First-principles data

| formula | symmetry | method | remark | energy of formation [eV per atom] | experimental value |
|---|---|---|---|---|---|
| Ni5SnSb | P4/mmm | r²SCAN | - | -0.09 | - |
| KLiSe | P4/nmm | rev-vdW-DF2 | - | -1.27 | - |
| Sr2Ir3Cu | R-3m | PET-OMat-S (machine-learned potential) | - | -0.21 | - |
| A15 triniobium tin | Pm-3n | r²SCAN | - | -0.23 | NbSn0.3333 (alloy, Pm-3n): formation enthalpy -21.59 kJ/mol (298 K, Knudsen effusion mass spectrometry at high temperature) |
| SrAl2Te4 | I422 | r²SCAN | - | -1.00 | - |
| ScAs3Te6 | R3m | HSE06+D3(BJ) | - | -0.36 | - |
| Sn2SSeTe2 | P3m1 | HSE06 | doubtful: it includes the strain energy of another functional's geometry | -0.13 | - |
| Ca2In2I3Cl3 | Cm | WC | doubtful: it includes the strain energy of another functional's geometry | -1.54 | - |
| ZrNi6P4 | P-6m2 | TPSS | doubtful: it includes the strain energy of another functional's geometry | -0.65 | - |
| Pb4SeTe3 | Pmmm | r2SCAN+SOC | doubtful: it includes the strain energy of another functional's geometry | -0.44 | - |
| La2Sc4In3Ga3 | I4/mmm | r2SCAN+SOC | - | -0.58 | - |
| Sr2Pb | Fm-3m | SCAN | - | -0.72 | - |
| Li2LaInTe4 | P2/m | r2SCAN+D3(BJ) | doubtful: it includes the strain energy of another functional's geometry | -1.10 | - |
| Hg4SeTe3 | R3m | r²SCAN | - | -0.20 | - |
| In5AsSb4 | I-4 | AM05 | - | -0.12 | - |
| CsTlCu2Cl4 | I222 | BEEF-vdW | - | -1.16 | - |
| BaPbSe2 | P4/mmm | r²SCAN | - | -1.51 | - |
| CaZn3Te4 | P-4m2 | PET-OMAD-S (machine-learned potential) | - | -0.60 | - |
| Sr2IrRuFe2Pb4 | C222 | r²SCAN | doubtful | 0.04 | - |
| HfSi2C3 | P3m1 | r²SCAN | - | -0.22 | - |
| BaIr2Ni | R-3m | MS-B86bl | - | -0.07 | - |
| Ti3Ru3C2N4 | P3m1 | PBEsol | - | -0.57 | - |
| Hf4SnPbAs6 | I-42m | PET-OMat-S (machine-learned potential) | - | -0.51 | - |
| Zr2SbS | R3m | OFR2 | - | -1.19 | - |
| Mg6SSe5 | C2/m | PET-OMat-S+D3(BJ) (machine-learned potential) | - | -1.34 | - |
| InGaNAs | Pmc21 | HSE06 | - | -0.19 | - |
| Sc2MnCo2Sn | P-3m1 | LDA | doubtful: it includes the strain energy of another functional's geometry | -0.19 | - |
| Ti2AgCu | P4mm | r2SCAN+SOC | - | -0.08 | - |
| InMnGaF6 | P312 | r2SCAN+rVV10 | - | -2.65 | - |
| MgZnTl2F6 | Fm-3m | LDA | - | -2.61 | - |
| Ti4Pt4SnSi3 | I-42m | OFR2 | doubtful: it includes the strain energy of another functional's geometry | -0.96 | - |
| BaAlAgGe2 | I-4m2 | PET-OMAD-S (machine-learned potential) | - | -0.40 | - |